Calculated properties

CsPbClBr2 (space group P4/mmm) | WC | elastic constant C13: 7.07 GPa | elastic constant C33: 58.48 GPa | elastic constant C44: 4.54 GPa
hcp Cu (space group P63/mmc) | BLYP | elastic constant C13: 78.59 GPa | elastic constant C33: 214.2 GPa | elastic constant C44: 34.91 GPa | Poisson's ratio (Hill average): 0.358 | longitudinal speed of sound in a polycrystal: 4.542 km/s | transverse speed of sound in a polycrystal: 2.138 km/s [observed: Cu (Fm-3m): Poisson's ratio 0.35 (298 K), transverse speed of sound 2.27 km/s (approximate); Cu (phase not stated): longitudinal speed of sound 4.76 km/s (bulk (plate) velocity, annealed)]
InGaSe2 (space group R3m) | PBE+D3(BJ) | elastic constant C13: 12.06 GPa | elastic constant C33: 35.92 GPa | elastic constant C44: 11.25 GPa | Poisson's ratio (Hill average): 0.247
AgCuCl2 (space group R3m) | DFT-PBE | elastic constant C13: 35.39 GPa | elastic constant C33: 71.48 GPa | elastic constant C44: 3.76 GPa
Tl2As2HfS6 (space group P-3) | DFT-PBE | elastic constant C13: 14.08 GPa | elastic constant C33: 27.27 GPa | elastic constant C44: 9.26 GPa | Poisson's ratio (Hill average): 0.285 | longitudinal speed of sound in a polycrystal: 2.932 km/s | transverse speed of sound in a polycrystal: 1.608 km/s
InGaAlP<sub>3</sub> (space group P6<sub>3</sub>mc, No. 186) | DFT-r2SCAN | elastic constant C13: 38.26 GPa | elastic constant C33: 175.6 GPa | elastic constant C44: 36.39 GPa | Poisson's ratio (Hill average): 0.264 | Vickers hardness (empirical estimate): 6.773 GPa | longitudinal speed of sound in a polycrystal: 6.065 km/s
Pd<sub>3</sub>Ta (space group I4/mmm, No. 139), lattice parameters set to Pd<sub>3</sub>Cu values | DFT-PBEsol | elastic constant C13: 278.6 GPa | elastic constant C33: 477.4 GPa | elastic constant C44: 178.7 GPa | Poisson's ratio (Hill average): 0.329 | longitudinal speed of sound in a polycrystal: 5.883 km/s | transverse speed of sound in a polycrystal: 2.973 km/s
AgSbS<sub>2</sub> (space group R3m, No. 160) | DFT-PBE | elastic constant C13: 46.04 GPa | elastic constant C33: 124.3 GPa | elastic constant C44: 8.97 GPa | Poisson's ratio (Hill average): 0.374 | longitudinal speed of sound in a polycrystal: 3.890 km/s | transverse speed of sound in a polycrystal: 1.744 km/s
Fe<sub>3</sub>Pt<sub>2</sub> (space group P4/mmm, No. 123), in the ferromagnetic phase | DFT-PBEsol | elastic constant C13: 182.6 GPa | elastic constant C33: 287.1 GPa | elastic constant C44: 121.7 GPa | largest spin moment on one atom: 2.949 μB | Poisson's ratio (Hill average): 0.311 | longitudinal speed of sound in a polycrystal: 4.885 km/s
SrMgSe<sub>2</sub> (space group R-3m, No. 166) | DFT-PBEsol | elastic constant C13: 35.46 GPa | elastic constant C33: 94.00 GPa | elastic constant C44: 34.94 GPa | Poisson's ratio (Hill average): 0.264 | longitudinal speed of sound in a polycrystal: 4.569 km/s | transverse speed of sound in a polycrystal: 2.589 km/s
Li2BiNbO6 (space group R-3) | DFT-PBEsol | elastic constant C13: 93.39 GPa | elastic constant C33: 206.9 GPa | elastic constant C44: 90.19 GPa | Poisson's ratio (Hill average): 0.248 | longitudinal speed of sound in a polycrystal: 6.150 km/s | transverse speed of sound in a polycrystal: 3.559 km/s
ordered In<sub>0.5</sub>Al<sub>0.5</sub>N (space group P3m1, No. 156) | DFT-r2SCAN | elastic constant C13: 101.2 GPa | elastic constant C33: 337.5 GPa | elastic constant C44: 64.07 GPa | Poisson's ratio (Hill average): 0.297 | Vickers hardness (empirical estimate): 11.86 GPa | longitudinal speed of sound in a polycrystal: 7.069 km/s
ordered Cd<sub>0.5</sub>Zn<sub>0.5</sub>S<sub>0.75</sub>Se<sub>0.25</sub> (space group P3m1, No. 156) | DFT-PBEsol | elastic constant C13: 45.06 GPa | elastic constant C33: 124.7 GPa | elastic constant C44: 16.13 GPa
ZnSiN<sub>2</sub> (space group P3m1, No. 156) | DFT-PBE | elastic constant C13: 78.95 GPa | elastic constant C33: 369.3 GPa | elastic constant C44: 72.32 GPa
YHf<sub>2</sub>Zr (space group P-6m2, No. 187) | DFT-PBEsol | elastic constant C13: 51.31 GPa | elastic constant C33: 162.1 GPa | elastic constant C44: 42.94 GPa | Poisson's ratio (Hill average): 0.264 | longitudinal speed of sound in a polycrystal: 3.972 km/s | transverse speed of sound in a polycrystal: 2.250 km/s
PtNiTe<sub>2</sub> (space group R3m, No. 160) | DFT (LDA) | elastic constant C13: 52.14 GPa | elastic constant C33: 75.16 GPa | elastic constant C44: 28.65 GPa
YScAl<sub>2</sub>O<sub>6</sub> (space group P-3m1, No. 164) | DFT-PBE | elastic constant C13: 142.0 GPa | elastic constant C33: 277.8 GPa | elastic constant C44: 129.9 GPa | Poisson's ratio (Hill average): 0.286 | longitudinal speed of sound in a polycrystal: 8.520 km/s | transverse speed of sound in a polycrystal: 4.665 km/s
ordered Mg<sub>0.5</sub>Cd<sub>0.5</sub>SnO<sub>3</sub> (space group R3, No. 146) | DFT-PBE | elastic constant C13: 73.37 GPa | elastic constant C33: 178.6 GPa | elastic constant C44: 43.10 GPa | Poisson's ratio (Hill average): 0.313 | longitudinal speed of sound in a polycrystal: 5.781 km/s | transverse speed of sound in a polycrystal: 3.018 km/s
AgCu<sub>3</sub>OS (space group R3m, No. 160) | PBE+U+D3 | elastic constant C13: 83.55 GPa | elastic constant C33: 143.7 GPa | elastic constant C44: 7.18 GPa | Poisson's ratio (Hill average): 0.445 | longitudinal speed of sound in a polycrystal: 3.539 km/s | transverse speed of sound in a polycrystal: 1.118 km/s
Ga2CS (space group R3m) | DFT-PBE | elastic constant C13: 27.33 GPa | elastic constant C33: 101.2 GPa | elastic constant C44: 32.53 GPa | Poisson's ratio (Hill average): 0.229 | longitudinal speed of sound in a polycrystal: 5.542 km/s | transverse speed of sound in a polycrystal: 3.286 km/s
ordered AlAs<sub>0.5</sub>Sb<sub>0.5</sub> (space group P3m1, No. 156) | DFT-PBE | elastic constant C13: 25.58 GPa | elastic constant C33: 121.6 GPa | elastic constant C44: 27.18 GPa